Calculated properties

With LAK, we obtain for Hf<sub>3</sub>SiO<sub>8</sub> (Immm, orthorhombic) (-0.75% biaxial strain in the (100) plane) a hole effective mass m<sub>h</sub>* harmonically averaged over directions of 1.726 m_0, a strain energy per atom of 1.976 meV/atom and a mean in-plane stress σ<sub>∥</sub> (positive = tensile) of -3.197 GPa.
With PBE+D3, we obtain for In<sub>3</sub>AlN<sub>4</sub> (Pm, monoclinic) (-0.75% biaxial strain in the (100) plane) a calculated band-gap energy of 0.50 eV.
With PW91, we obtain for Sr2ZrHfO6 (P4/mmm) (on the lattice of Sr2ZrTiO6) (remark: doubtful) a hole effective mass m<sub>h</sub>* harmonically averaged over directions of 1.201 m_0.
With PBEsol, we obtain for WMoO<sub>6</sub> (P4cc, tetragonal) (remark: doubtful) a hole effective mass m<sub>h</sub>* harmonically averaged over directions of 1.925 m_0.
With GW (G₀W₀@LDA), we obtain for cubic CsPbBr3 (Pm-3m) a calculated smallest valence-to-conduction band gap at the same k-point of 2.796 eV.
Calculations on Fe<sub>3</sub>Co<sub>2</sub> (I4/mmm, tetragonal) (+1.5% biaxial strain in the (001) plane) with revPBE yield a net spin moment of 2.28 μB/atom.
Calculations on PbTi2HfO6 (P4/mmm) with PBE yield a crystallographic density D<sub>x</sub> of 8.154 g/cc, an average nearest-neighbour interatomic distance of 2.095 Å, an a of 3.793 Å, a lattice constant c of 8.175 Å and an average nearest-neighbor distance at the 12-coordinate Pb site of 3.041 Å.
With HSE06@PBE, we obtain for HfZrSnS<sub>6</sub> (P3m1, trigonal) (+1% biaxial strain in the (0001) plane) a calculated band-gap energy of 1.76 eV.
Calculations on a sheet of HfZrSe4 (+3% uniaxial strain along a shortest lattice vector) with PBEsol yield an electron effective mass m* of 0.28 m_0.
With r2SCAN, we obtain for rock-salt ScN (Fm-3m) (at 20 GPa) a mean atomic volume of 10.6 Å³/atom. In the lab, ScN (Fm-3m) at ambient pressure shows a volume of 10.94 Å³/atom (diffraction).
Calculations on Ta<sub>5</sub>Ge<sub>3</sub> (I4/mcm, tetragonal) (+1% uniaxial strain along [110]) with PBE yield an a of 6.690 Å, a lattice constant c of 12.06 Å, a crystallographic density D<sub>x</sub> of 13.81 g/cc, an average nearest-neighbour interatomic distance of 2.651 Å, a shortest Ge–neighbor distance in the first coordination shell of 2.578 Å and a largest Ge–ligand distance in the first coordination shell of 3.016 Å. Experimentally, unstrained Ta5Ge3 (α, I4/mcm) has a = 6.599, c = 12.01 Å.
With PBE, we obtain for Mo (Im-3m, cubic) a density of states N(E) averaged over approximately E<sub>F</sub> ± 0.2 eV of 0.635 states/eV per atom, an average v<sub>F</sub> of 7.903 10⁵ m/s, a G<sub>Hill</sub> of 118.2 GPa, a Hill Young's modulus E<sub>H</sub> of 307.9 GPa, an elastic modulus C<sub>11</sub> of 462.1 GPa and an elastic modulus C<sub>12</sub> of 158.6 GPa. Experiment gives Mo (Im-3m) a shear modulus of 122 GPa (bcc), a Young's modulus of 324 GPa (bcc), a C11 of 455 GPa (single crystal) and a C12 of 179 GPa (single crystal).
Calculations on a two-dimensional structure of Hf<sub>2</sub>S<sub>3</sub>Se (+3% uniaxial strain in its plane, at right angles to a shortest lattice vector) with r2SCAN yield an EA of 4.95 eV.
With LDA, we obtain for Ti<sub>2</sub>SeS (Imm2, orthorhombic) (+0.75% biaxial strain in the (100) plane) a mean atomic volume of 15.2 Å³/atom.
Calculations on NbPBr (P3m1) (on the lattice of NbAsBr) with rev-vdW-DF2 yield a density of states N(E) averaged over approximately E<sub>F</sub> ± 0.2 eV of 1.312 states/eV per atom and an average v<sub>F</sub> of 1.873 10⁵ m/s.
Calculations on MgCu2-type ScNi<sub>2</sub> (-1% biaxial strain in the (001) plane) with PBE yield a density of states N(E) averaged over approximately E<sub>F</sub> ± 0.2 eV of 0.765 states/eV per atom, a strain energy per atom of 1.749 meV/atom and a mean in-plane stress σ<sub>∥</sub> (positive = tensile) of -2.051 GPa.
Calculations on a two-dimensional structure of Ga<sub>2</sub>TeSe (+2% uniaxial strain along a shortest lattice vector) with PBEsol yield a strain energy per atom of 2.325 meV/atom and a 2D uniaxial stress σ (positive in tension) of 1.183 N/m.
With PBE, we obtain for Ti5C2N3 (I4/mmm) (+1% biaxial strain in the (110) plane, other dimensions held) a density of states N(E) averaged over approximately E<sub>F</sub> ± 0.2 eV of 0.345 states/eV per atom, a strain energy per atom of 4.140 meV/atom and a mean in-plane stress σ<sub>∥</sub> (positive = tensile) of 6.379 GPa.
With PBE+D3(BJ), we obtain for ScSe (P-3m1, trigonal) (-2% biaxial strain in the (0001) plane) a density of states N(E) averaged over approximately E<sub>F</sub> ± 0.4 eV of 0.457 states/eV per atom, a strain energy per atom of 7.002 meV/atom and a mean in-plane stress σ<sub>∥</sub> (positive = tensile) of -2.584 GPa.
Calculations on BP (P-6m2, hexagonal) with GFN1-xTB (tight binding) yield a mean atomic volume of 15.9 Å³/atom. Measurements on BP (F-43m) find a volume of 11.77 Å³/atom (diffraction).
Calculations on MoN (P-6m2, hexagonal) (on the lattice of TaN) with LDA yield a DOS(E<sub>F</sub>) of 0.586 states/eV per atom and an average v<sub>F</sub> of 5.934 10⁵ m/s.
With mBJ, we obtain for GeSc<sub>2</sub>Se<sub>2</sub>Te<sub>2</sub> (I-4m2, tetragonal) (-1% biaxial strain in the (001) plane) an electron effective mass m* of 0.52 m_0.
With r2SCAN, we obtain for Ge5HfN8 (I-4) an electron effective mass m* of 0.25 m_0.
With Stillinger-Weber (force field), we obtain for Zn3S2Se (P3m1) (-1.2% biaxial strain in the (11-20) plane) a mean atomic volume of 20.6 Å³/atom.